DFT results

| compound | space group | case | functional | calculated bandgap energy [eV] | experiment |
|---|---|---|---|---|---|
| Nb5Ge3 | I4/mcm | - | MS2 | 0.00 | band gap 0 eV (a metal, no gap) |
| tetragonal Sn2GeO6 | No. 136 | - | r²SCAN+rVV10 | 1.82 | - |
| tetragonal Ba5Ge3O | No. 130 | - | hybrid DFT (HSE06) | 0.00 | - |
| tetragonal BZO | No. 140 | - | HSEsol | 4.74 | BaZrO3 (perovskite, Pm-3m): band gap 5.0 eV (powder, optical spectroscopy) |
| cubic Re3As7 | No. 229 | no spin | r²SCAN+rVV10 | 0.00 | - |
| orthorhombic Na2CuVS4 | No. 70 | - | r²SCAN+rVV10 | 1.31 | - |
| monoclinic Li3Zn4GaAl2Si10S10 | No. 12 | - | hybrid DFT (HSE06) | 1.17 | - |
| NaTeO3 | R3 | - | hybrid DFT (HSE06) | 1.53 | - |
| LiAlO2 | P41212 | - | hybrid DFT (HSE06) | 6.55 | - |
| monoclinic Sc2WO6 | No. 13 | - | hybrid DFT (HSE06) | 4.68 | - |
| CsTi3Bi3 | C2/m | no spin | r²SCAN+rVV10 | 0.00 | - |
| triclinic Sn5Sb5O17F3 | No. 1 | - | HSE06+D3 | 2.17 | - |
| tetragonal KMgAs | No. 129 | - | hybrid DFT (HSE06) | 2.02 | - |
| orthorhombic Ba3GaSb3 | No. 64 | - | hybrid DFT (HSE06) | 0.66 | - |
| tetragonal CuCd15Ge15BiAs32 | No. 81 | - | HSEsol | 0.37 | - |
| gamma-phosphorus(V) nitride | - | - | r²SCAN+rVV10 | 3.22 | P3N5 (amorphous): optical gap 5.1 eV (film, approximate value) |
| trigonal GeSi35C36 | No. 156 | - | DD-r²SCANH with spin-orbit coupling | 1.32 | - |
| orthorhombic CsAg2VSe4 | No. 40 | - | DD-RSH-CAM with spin-orbit coupling | 2.23 | - |
| tetragonal Ca3Y2Hf7In2Te5 | No. 139 | - | DFT (PBEsol) | 0.00 | - |
| triclinic Sr5CaIr4O18 | No. 1 | - | DFT (r2SCAN) | 0.92 | - |
| trigonal CdZn6Si42P6 | No. 162 | - | hybrid DFT (HSE06) | 0.87 | - |
| orthorhombic RbNaCdTe2 | No. 36 | - | r²SCAN+rVV10 | 1.74 | - |
| tetragonal Na2CdSnS4 | No. 82 | - | hybrid DFT (HSE06) | 2.99 | - |
| triclinic La12BiMg3Al5Se27 | No. 1 | - | DFT (r2SCAN) | 1.37 | - |